AuGaAlP3 [No. 156]
functional: HSE03
calculated E_g: 0.0 eV

Li2TaNbO6 [No. 123]
functional: PBE
frequency of the lowest Γ-point optical mode (negative values denote imaginary frequencies): -237.8 cm-1
mean clamped-ion dielectric constant: 5.685
orientationally averaged refractive index in the long-wavelength limit: 2.384
refractive index difference n_e − n_o: -0.002

ScGaAlN3 [No. 156]
functional: PET-OMAD-S+D3(BJ) (machine-learned potential)
atomic volume: 12 Å3/atom

MoSO6 [No. 31]
functional: rev-vdW-DF2
remark: doubtful
c: 4.165 Å

MnFeTiO5 [No. 8]
functional: PET-OMat-S (machine-learned potential)
B_0: 149 GPa

Cd3ZnS4 [No. 8], +2.4% uniaxial strain along [100]
functional: Stillinger-Weber (force field)
atomic volume: 24 Å3/atom

KScO2 [No. 166]
functional: PW91
calculated E_g: 3.7 eV

MgZnO2 [No. 156], at 15 GPa
functional: PBE
atomic volume: 11 Å3/atom

LiTaO3 [No. 127]
functional: PBE
ΔE_f: -2.6 eV atom⁻¹
observed: LiTaO3 (rhombohedral, R3c): formation enthalpy -1416 kJ/mol (powder, 298 K, oxide melt solution calorimetry with thermochemical cycle)

GeSi9 [No. 160], -1.6% uniaxial strain along [0001]
functional: Tersoff (force field)
atomic volume: 20 Å3/atom

Mn3PtO [P-4m2]
functional: PBEsol
atomic volume: 12 Å3/atom

NaBiTe2 [No. 43]
functional: PBE
calculated E_g: 0.9 eV